Computed values

cubic IrNi (space group Pm-3m, #221)
functional: r2SCAN
D$_{calc}$: 16.90 g/cm^3
avg. NN distance r$_{NN}$: 2.520 angstrom
lattice parameter along the a axis: 2.910 angstrom
mean distance d$_{avg}$ of the 8 nearest atoms from the Ni site: 2.520 angstrom

rhombohedral Pd$_2$CuSn$_4$ (space group R-3m, #166), biaxially strained by +3% in the (11-20) plane, cell otherwise fixed
functional: r2SCAN
avg. NN distance r$_{NN}$: 2.735 angstrom
shortest Cu nearest-neighbour distance: 2.672 angstrom
longest Cu–X distance (X = first-shell neighbor): 2.843 angstrom

RuNiAl2 (space group P4/mmm), +1% biaxial strain in the (100) plane
functional: v2-sregTM
D(E) averaged from about 0.2 eV below to about 0.2 eV above E$_F$: 0.225 states/eV per atom
Fermi-surface average of v$_F$: 6.275 10⁵ m/s

orthorhombic GaSc$_2$N$_3$ (space group Cmcm, #63), (100) biaxial strain, ε = +3%
functional: PBEsol
theoretical VBM–CBM gap: 1.06 eV

trigonal In$_2$Al$_4$PSb$_5$ (space group P3m1, #156)
functional: r2SCAN
enthalpy of formation: -0.23 eV atom⁻¹

tetragonal Zn$_2$SiTe$_4$ (space group I-42m, #121)
functional: MACE-MPA-0 (machine-learned potential)
enthalpy of formation: -0.30 eV atom⁻¹

monoclinic CBr4 (space group C2/c), at 8 GPa
functional: rVV10
theoretical VBM–CBM gap: 1.95 eV

triclinic C$_7$H$_7$Cl$_2$CuN$_7$ (space group P-1, #2)
functional: r²SCAN+D3(BJ)
remark: doubtful: two programs disagree under rVV10
longest Cl–X distance (X = first-shell neighbor): 2.899 angstrom

trigonal silver aluminum disulfide (space group P3m1, #156)
functional: HSE06
theoretical direct band gap: 2.936 eV
G$_{VRH}$: 34.28 GPa
E$_{Hill}$: 90.26 GPa
stiffness matrix element C11: 132.4 GPa
stiffness matrix element C12: 52.65 GPa
stiffness matrix element C13: 47.64 GPa
measured: AgAlS2 (chalcopyrite, I-42d): band gap 3.13 eV

orthorhombic PdSn$_4$ (space group Ccce, #68)
functional: PBEsol
lattice parameter along the a axis: 6.426 angstrom
lattice constant b: 11.43 angstrom
c-axis lattice parameter: 6.408 angstrom
D$_{calc}$: 8.200 g/cm^3
avg. NN distance r$_{NN}$: 2.778 angstrom
measured: a = 6.442, b = 11.445, c = 6.389 Å (diffraction, on the paper's own axes)

hexagonal Co$_3$Si (space group P6$_3$/mmc, #194), +1% strain applied along the [0001] axis
functional: r2SCAN
D(E) averaged from about 0.2 eV below to about 0.2 eV above E$_F$: 0.910 states/eV per atom
strain energy: 1.477 meV atom⁻¹
uniaxial stress (+ tensile, − compressive): 4.521 GPa

K2Ti4O9 (space group C2/m)
functional: PBEsol
conduction-band effective mass: 2.46 m0